First-principles data

zinc-blende InAs [F-43m], +1.5% uniaxial strain along [111] by GFN1-xTB (tight binding) → volume 28 Å³/atom; vs observed: unstrained InAs (F-43m): volume = 27.79 Å³/atom (diffraction)
TaInS2 (tantalum indium sulfide) [P-6m2], +0.5% uniaxial deformation along [1-100] by r²SCAN+SOC → density of states within about 0.2 eV of the Fermi level 0.303 states/eV per atom, mean Fermi velocity 5.323 10⁵ m/s
tetragonal InLiO2, biaxial ε∥ = +2.4%, (100) plane by PET-OMat-S (machine-learned potential) → energy relative to the unstrained cell 4.920 meV/atom, mean in-plane stress, positive in tension 2.798 GPa
SnReSe4 (tin rhenium selenide) [P2/m] by rev-vdW-DF2 → density 7.404 g/cm³, mean distance to the nearest neighbour 2.556 Å, lattice constant a 5.575 Å, lattice constant b 3.623 Å, lattice constant c 6.903 Å, β of the conventional cell 92.96 °
NaCoHf2F11 (sodium cobalt hafnium fluoride) [C2/m] by PBE+U → energy of formation -3.7 eV/atom
Si [C2/m] by PET-OMAD-S (machine-learned potential) → volume 21 Å³/atom; vs observed: Si (Fd-3m): volume = 20.02 Å³/atom (diffraction)
HfNbTi2O8 (hafnium niobium titanium oxide) [Pmmm], biaxial ε∥ = -1.2%, (001) plane by r²SCAN → density of states within about 0.4 eV of the Fermi level 0.412 states/eV per atom, energy relative to the unstrained cell 6.563 meV/atom, mean in-plane stress, positive in tension -7.646 GPa
LaLuAl2O6 [R32] by GGA-PBE → energy of formation -3.2 eV/atom
As2PbSi, freestanding sheet by HSE → theoretical smallest direct gap 1.026 eV
NiGe (nickel germanide) [Pm-3m] by GGA-PBEsol → volume 13 Å³/atom; vs observed: NiGe (Pnma): volume = 13.40 Å³/atom (diffraction)
alpha-CTa2 [P-3m1], biaxial ε∥ = -2%, (0001) plane by MS2 (remark: doubtful) → mean Fermi velocity 4.115 10⁵ m/s
fluorite-type CoSi2 [Fm-3m], +1.5% uniaxial deformation along [110] by MACE-MPA-0 (machine-learned potential) → energy relative to the unstrained cell 1.819 meV/atom, uniaxial stress, positive in tension 2.991 GPa
Mo2WO9 (molybdenum tungsten oxide) [P-3m1] by HSE → theoretical smallest direct gap 1.284 eV
schuetteite (Hg3O6S) [P3_121], ε_biax = +2.4% in the (0001) plane, all other strains zero by r²SCAN+D3(BJ) → mean electron mass 0.31 m_e
intermetallic CoAg [R-3m], pressurized to 3 GPa by GGA-PBE → lattice constant a 2.698 Å, lattice constant c 13.55 Å, density 9.725 g/cm³, mean distance to the nearest neighbour 2.698 Å, shortest distance from Ag to its first shell of neighbours 2.698 Å, longest distance from Ag to its first shell of neighbours 2.744 Å
FeCo2Si6 (iron cobalt silicide) [P-3m1], +2% uniaxial deformation along [0001], cell otherwise fixed by GGA-PBE → density of states within about 0.2 eV of the Fermi level 0.536 states/eV per atom
face-centered cubic Pd, biaxial ε∥ = -3%, (001) plane by AM05 → density of states within about 0.2 eV of the Fermi level 2.075 states/eV per atom, mean Fermi velocity 3.011 10⁵ m/s
ordered In0.25Ga0.5Al0.25Sb [Pm] by DFT-LDA → energy of formation -0.1 eV/atom
C3Ge5 [Pm], pressurized to 3 GPa by DFT-LDA → density of states within about 0.2 eV of the Fermi level 0.298 states/eV per atom
CdCuSb [F-43m] by GGA-PBE → density of states within about 0.2 eV of the Fermi level 0.329 states/eV per atom, mean Fermi velocity 8.485 10⁵ m/s
SiTeZr [P4/nmm], -3% uniaxial deformation along [110], cell otherwise fixed by r²SCAN+rVV10 (remark: doubtful: it relaxed to a cell whose proportions differ from the given one's by over 8%) → lowest optical phonon at the zone centre (negative if imaginary) 73.93 cm⁻¹
CaGeLi2O4 [I-42m], biaxial ε∥ = -1.5%, (001) plane by rigid-ion Morse (force field) → energy relative to the unstrained cell 3.083 meV/atom, mean in-plane stress, positive in tension -2.914 GPa
Ta3VO10 (tantalum vanadium oxide) [Pm] by GGA-PBEsol → theoretical smallest direct gap 1.259 eV
SrAl2HfO6 (strontium aluminum hafnium oxide) [I-42m], cell parameters taken from BaAl2HfO6 by r²SCAN → mean distance to the nearest neighbour 2.010 Å, mean distance from the Sr site to its 12 nearest neighbours 2.701 Å